K2Al2Se3S (space group P1); r2SCAN; Se–neighbour distance averaged over the 2 closest atoms 2.390 angstrom
Cs3La2ScS6 (space group Cm); HSE06; B0 40 GPa
Pd2PtAl (space group P4/mmm); PET-OMAD-S (machine-learned potential); arithmetic mean of the Voigt and Reuss shear moduli 68.09 GPa; VRH Young's modulus 183.0 GPa; stiffness matrix element C11 287.0 GPa; stiffness matrix element C12 134.0 GPa; stiffness matrix element C13 168.4 GPa; stiffness matrix element C33 243.1 GPa
Zn2TiPbO6 (space group R3); WC; stiffness matrix element C13 121.5 GPa; stiffness matrix element C33 229.9 GPa; stiffness matrix element C44 57.71 GPa; Voigt-Reuss-Hill Poisson ratio ν_VRH 0.339; speed of sound (longitudinal, polycrystalline) 6.050 km/s; shear sound speed (polycrystalline) 2.983 km/s
AgPN2 (space group I-42d), under an applied pressure of 8 GPa; r2SCAN; average volume per atom 10.6 Å³/atom
aluminium antimonide (AlSb), (110) in-plane biaxial strain of -1.5%; PBEsol; static εr 13.1 [measured: unstrained AlSb (zincblende, F-43m): static permittivity 11]
tetragonal silver gallium disulfide, -1.5% strain applied along the [001] axis; N12; average volume per atom 21.0 Å³/atom [measured: unstrained AgGaS2 (I-42d): volume 21.15 Å³/atom (diffraction)]
BeCd3Se4 (space group I-42m); GW (G0W0 from r2SCAN); calculated Eg 2.22 eV
Hf3PbO8 (space group Immm), (001)-plane biaxial strain: -3%, cell clamped out of plane; PBEsol; lowest zone-center optical phonon frequency (negative if imaginary) -43.73 cm-1; direction-averaged optical dielectric constant 5.106; n∞ (orientational average) 2.260
Au2Cu2SnSb (space group I4mm); HSE06; mean density of states in a window of roughly ±0.2 eV centred on EF 0.247 states/eV per atom
Rb2NbSeBrCl4 (space group I4mm); PBEsol+DMFT; largest screened d-shell local moment in the paramagnetic phase 0.000 Bohr magnetons; largest instantaneous d-shell moment m_inst 1.566 Bohr magnetons
RbAlCl6 (space group P1); r2SCAN; average volume per atom 33.5 Å³/atom
InAl3N2As2 (space group P3m1); revTPSS (remark: doubtful: it includes the strain energy of another functional's geometry); formation enthalpy -0.27 eV atom⁻¹
HfPd5 (space group Cmmm), in the VPd5 lattice; HSE06; calculated Eg 0.00 eV
MgMnC2O6 (space group R-3), (10-10) in-plane biaxial strain of -0.5%; PET-OMat-S (machine-learned potential); average volume per atom 10.1 Å³/atom
TaRuCoZn (space group F-43m); HISS (remark: doubtful); calculated minimum direct band gap 0.567 eV